| Formula | Symmetry | System | Method | Volume per atom [Å3/atom] | measured |
|---|---|---|---|---|---|
| B3N2P | No. 119 | -2% (100) biaxial strain | PBEsol | 7.3 | - |
| fluorite-type SrCl2 | No. 225 | - | PBEsol | 27.5 | volume = 28.30 Å³/atom (diffraction) |
| PtRh | No. 123 | - | PET-OMAD-S (machine-learned potential) | 14.2 | - |
| Bi2O2Se | No. 139 | +1.5% (001) biaxial strain | PET-OMAD-S (machine-learned potential) | 18.7 | unstrained Bi2O2Se (I4/mmm): volume = 18.49 Å³/atom (diffraction) |
| LaKTe2 | No. 166 | - | PET-OMat-S (machine-learned potential) | 39.7 | volume = 38.36 Å³/atom (diffraction) |
| HfTiN2 | R-3m | - | PBEsol | 10.4 | - |
| Ga3P2Sb | I-4m2 | - | PBEsol | 22.7 | - |
| NiIrRu2 | No. 156 | - | MACE-MPA-0 (machine-learned potential) | 13.4 | - |
| cubic BaF2 | No. 225 | - | RPBE | 21.5 | volume = 19.86 Å³/atom (diffraction) |
| HfSiC2 | No. 115 | [100] axis strained uniaxially by -2% | PET-OMat-S+D3(BJ) (machine-learned potential) | 12.8 | - |
| L12-ordered CuAu3 | - | - | PBEsol | 15.7 | volume = 17.07 Å³/atom (diffraction) |
| lonsdaleite Ge | - | - | PET-OMAD-S (machine-learned potential) | 22.8 | Ge (Fd-3m): volume = 22.64 Å³/atom (298 K, diffraction) |
| YGa2N3 | No. 156 | - | PBEsol | 13.4 | - |
| Al5Co | No. 10 | - | PBEsol | 14.3 | - |
| 3R-AlCuO2 | - | - | vdW-DF-cx | 10.1 | volume = 10.04 Å³/atom (diffraction) |
| AlB2-type ZrB2 | No. 191 | - | r2SCAN | 10.3 | volume = 10.18 Å³/atom (diffraction) |